When the (210) surface of Cu2AlSi2 [P4/nmm] is calculated with r2SCAN, the surface energy is 0.9 J/m².
When V4SiC3 [P6_3/mmc, No. 194] is calculated with r2SCAN, the resistivity at 300 K of a square wire 8 nm wide in r2SCAN, with any correction for spin-orbit coupling is 65.2 μΩ cm, the Drude lifetime of the electrons at 300 K in r2SCAN, with any correction for spin-orbit coupling is 5.7 fs, the phonon-limited resistivity at 77 K by Ziman's formula in r2SCAN, with any correction for spin-orbit coupling is 4.95 μΩ cm, the plasma energy in r2SCAN, with any correction for spin-orbit coupling is 3.78 eV, the rise of the phonon-limited resistivity with temperature at 300 K in r2SCAN, with any correction for spin-orbit coupling is 0.438 % per K and the ratio of the highest to the lowest resistivity by direction is 1.27.
We ran r2SCAN on CdIn2SnAs4 [I-42m, No. 121] and found that its formation energy is -0.3 eV per atom.
When MgAl2GeN4 [I-42m, No. 121] is calculated with r2SCAN, the density is 3.89 g/cm³, the energy above competing phases is 38 meV/atom and the cohesive energy is 5.14 eV/atom.
We ran r2SCAN+U on Fe4(P4O13)(PO4)(P2O7) [P-1, No. 2] and found that its theoretical least direct gap is 0.07 eV.
We ran r2SCAN on Ti4NbC4 [I4/m, No. 87] and found that its formation energy is -0.9 eV per atom.
When the AgCuGa2Te2Se2 (110) surface [C2, No. 5] is calculated with r2SCAN+rVV10, the surface energy is 0.4 J/m².
When La6FeSn2 [P-62m, No. 189] is calculated with r2SCAN, the formation energy is -0.5 eV per atom.
When RaF2 [Fm-3m, No. 225] is calculated with r2SCAN+rVV10, the volume is 21 Å³ per atom. Measurements on RaF2 (Fm-3m) find a volume of 21.65 Å³/atom (diffraction).
When Cs2KCuF6 double perovskite is calculated with r2SCAN+U, the density is 4.48 g/cm³ and the energy above competing phases is -43 meV/atom.
When Ti2In2N [R-3m, No. 166] is calculated with r2SCAN, the volume is 16 Å³ per atom.
When RaCa2O3 [P-3m1, No. 164] is calculated with r2SCAN, the lattice thermal conductivity in its best direction at 300 K by the Boltzmann equation in r2SCAN is 3.21 W/(m K).